Q: What does PBE give for Sr2Zr2OSe5 [No. 38] (at 4.5 GPa)?
A: The lattice constant a is 6.092 Å, the lattice constant b is 6.986 Å, the lattice constant c is 11.41 Å, the density is 5.258 g/cm³, the mean distance to the nearest neighbour is 2.584 Å and the shortest distance from Sr to its first shell of neighbours is 3.190 Å.

Q: What does PBE give for InGaAl2O6 [Cm] (+0.5% uniaxial strain along [100])?
A: The lattice constant a is 11.51 Å, the lattice constant b is 3.152 Å, the lattice constant c is 6.808 Å, the density is 4.787 g/cm³, the mean distance to the nearest neighbour is 1.850 Å and the shortest distance from O to its first shell of neighbours is 1.748 Å.

Task: estimate the PBE result for TaNbRu2 [I4/mmm] (at 5 GPa).
Answer: lattice constant a 4.299 Å, lattice constant c 6.779 Å, density 12.62 g/cm³, mean distance to the nearest neighbour 2.737 Å, shortest distance from Nb to its first shell of neighbours 2.737 Å and longest distance from Nb to its first shell of neighbours 3.389 Å

Task: estimate the PBE result for K2NaMnAs2 [No. 72].
Answer: lattice constant a 6.953 Å, lattice constant b 14.83 Å and lattice constant c 6.587 Å

Q: What does PBE give for cesium cadmium bromide [No. 194]?
A: The lattice constant a is 7.897 Å, the lattice constant c is 6.912 Å, the density is 4.315 g/cm³, the mean distance to the nearest neighbour is 3.043 Å, the shortest distance from Cd to its first shell of neighbours is 2.816 Å and the longest distance from Cd to its first shell of neighbours is 2.816 Å.
As measured, CsCdBr3 (P63/mmc) has a = 7.681, c = 6.726 Å and a density of 4.77 g/cm³ (hexagonal).

Q: What does PBEsol give for LaH2F [No. 191] (ε_[11-20] = -1%, uniaxial)?
A: The lattice constant a is 4.142 Å, the lattice constant c is 4.615 Å, the density is 3.898 g/cm³, the mean distance to the nearest neighbour is 2.338 Å, the shortest distance from F to its first shell of neighbours is 2.308 Å and the longest distance from F to its first shell of neighbours is 2.308 Å.

Task: estimate the r2SCAN result for cubic strontium stannate.
Answer: lattice constant a 4.067 Å, density 6.278 g/cm³, mean distance to the nearest neighbour 2.202 Å, shortest distance from Sn to its first shell of neighbours 2.033 Å and longest distance from Sn to its first shell of neighbours 2.033 Å
In experiments on SrSnO3 (perovskite, Pnma), the density is 6.434 g/cm³ (from unit-cell volume).

Q: What does LDA give for a 2D sheet of ZrVSe2Te2?
A: The lattice constant a is 3.564 Å, the lattice constant b is 6.209 Å, the mean distance to the nearest neighbour is 2.577 Å and the height between the outermost atoms is 3.441 Å.

Q: What does PBE+U give for Gd3PtAu6B2 [R-3m]?
A: The lattice constant a is 5.815 Å and the lattice constant c is 22.86 Å.

Task: estimate the PBEsol result for KBiZr2O6 [No. 123].
Answer: lattice constant a 4.097 Å, lattice constant c 8.236 Å, density 6.324 g/cm³ and mean distance to the nearest neighbour 2.212 Å

Task: estimate the PBE result for AuCl [P63/mmc] (remark: doubtful).
Answer: lattice constant a 4.293 Å and lattice constant c 7.715 Å

Task: estimate the PBE result for AgCu5I6 [No. 6] (ε_[010] = -0.75%, uniaxial).
Answer: lattice constant a 7.585 Å, lattice constant b 4.310 Å, lattice constant c 10.73 Å, density 5.616 g/cm³, mean distance to the nearest neighbour 2.648 Å and shortest distance from I to its first shell of neighbours 2.620 Å